DFT results

Na₂BaPtO₄ (space group I4̄m2, no. 119)
functional: DFT (PBEsol)
K_0: 66 GPa

CsRbLiInH₆ (space group P3m1, no. 156)
functional: mBEEF
remark: doubtful: the cell isn't fully relaxed
directionally averaged hole effective mass (harmonic mean): 1.004 m_0

HfSSe (space group P3m1)
functional: r²SCAN+rVV10
calculated electronic band gap: 0.28 eV

TaPd₂Ga (space group P4/mmm, no. 123)
functional: DFT (r2SCAN)
density ρ: 12.65 g/cm^3
average nearest-neighbor distance: 2.685 Å
cell parameter a: 2.890 Å
lattice parameter c: 7.284 Å
mean Ga-site bond distance (CN = 12): 2.717 Å

kesterite CZTSe (space group I4̄, no. 82), at p = 6 GPa
functional: evGW0@r²SCAN
calculated electronic band gap: 0.49 eV
expt.: Cu2ZnSnSe4 (I-4) at ambient pressure: band gap 1.0 eV

CdZn2Te3 (space group P3m1)
functional: DFT (r2SCAN)
calculated smallest direct gap: 1.341 eV

MgAl₂GeO₆ (space group R3, no. 146)
functional: DFT (r2SCAN)
minimum optical phonon frequency ω_min at the Γ point (imaginary modes negative): 250.2 cm^-1
average high-frequency dielectric constant: 3.260
long-wavelength refractive index n_∞ averaged over polarisation directions: 1.806
optical anisotropy Δn (n_e − n_o): -0.022

Sc₃Zr (space group I4/mmm, no. 139)
functional: vdW-DF-C09
DOS near E_F (about ±0.4 eV): 1.550 states/eV per atom

Al₄N₂PSb (space group Pm, no. 6)
functional: DFT-LDA
DOS near E_F (about ±0.2 eV): 0.111 states/eV per atom

LaZrPt2Ge2 (space group P-3m1)
functional: SevenNet-l3i5 (machine-learned potential)
mean atomic volume: 20.4 A^3/atom

thortveitite-type scandium disilicate, under uniaxial strain of +1% in the [001] direction
functional: DFT (r2SCAN)
remark: without LO-TO splitting
highest optical phonon frequency at Γ: 1157 cm^-1

ordered CdS₀.₂₅Se₀.₂₅Te₀.₅ (space group Cm, no. 8)
functional: SevenNet-0 (machine-learned potential)
formation energy from the elements: -0.54 eV per atom